First-principles data

magnesium aluminate spinel, uniaxially strained by +1.5% along [111], zero transverse strain by r2SCAN-L => spectral reflectance at 589 nm 7.038 %, n(589 nm) 1.722, k at 589 nm 0.000, n(193 nm) 1.964, k at 193 nm 0.173 [measured: unstrained MgAl2O4 (spinel, Fd-3m): refractive index 1.727 (mean index)]
C₆H₉N₃S₂ in P2₁, -1.5% (001) biaxial strain by OFR2 (remark: doubtful) => hole conductivity effective mass (directional harmonic mean) 3.789 m_e
Ba₂Ag₂HfSe₄S in Cm by PET-OMAD-S (machine-learned potential) => volume per atom 25 Å³ per atom
Nb₂Rh₂AlSb in I4̄2d by HSE06 => calculated bandgap energy 0.8 eV
UVC₂ in Pnma, under uniaxial strain of +0.75% in the [001] direction by PBEsol => density of electronic states g(E) within roughly 0.4 eV on either side of the Fermi level 0.943 states/eV per atom, strain-induced change in total energy 0.723 meV/atom, axial stress under uniaxial loading (tensile positive) 2.686 GPa
Zn₂In₂GaGe in P1̄, P1̄ ordering, 67% unlike pairs by PET-OMAD-S (machine-learned potential) (remark: doubtful) => energy difference ΔE with respect to the P1 ordered configuration 1.930 meV/atom
NdNi₄Cu in Cmmm, +1.5% (001) biaxial strain by vdW-DF2 (remark: doubtful) => density of electronic states g(E) within roughly 0.2 eV on either side of the Fermi level 0.944 states/eV per atom, spin polarisation in the vicinity of the Fermi level 18.12 %
CeCoSi in P4/nmm, under uniaxial strain of -0.75% in the [001] direction by PBEsol => lattice constant a 3.960 Å, lattice constant c 6.635 Å, mass density 7.249 g/cm3, ⟨d_NN⟩ 2.518 Å, minimum first-shell distance around Si 2.311 Å, longest Si–neighbour distance in the first coordination sphere 2.311 Å [measured: unstrained CeCoSi (tetragonal CeFeSi type, P4/nmm): a = 4.054, c = 6.978 Å (powder X-ray diffraction)]